How well do first-principles methods describe α-MnMoO4?

Static dielectric constant: calculated: r²SCAN+U+rVV10, with HSE06's ε∞ 8.4; r²SCAN+U, with HSE06's ε∞ 8.46; r²SCAN+U and HSE06 8.46 | measured: 8.5 (ceramic, microwave frequency); 9.32 (polycrystal, 97% dense, microwave dielectric measurement)
Highest zone-center phonon (calculated without LO-TO splitting): calculated: r²SCAN+U 951 cm⁻¹; r²SCAN+U+rVV10 953 cm⁻¹ | measured: 944 cm⁻¹ (powder, Raman spectroscopy)
Curie-Weiss temperature: calculated: r²SCAN+U -6.9 K | measured: -31 K (single crystal, Curie-Weiss fit above 30 K)
Density: calculated: HSE 4.12 g/cm³; r²SCAN+U 4.14 g/cm³; r²SCAN+rVV10 4.26 g/cm³; r²SCAN 4.21 g/cm³; r²SCANh 4.19 g/cm³; r²SCAN+U+rVV10 4.19 g/cm³ | measured: 4.05 g/cm³; 4.02 g/cm³ (α); 4.178 g/cm³ (α, from lattice constants)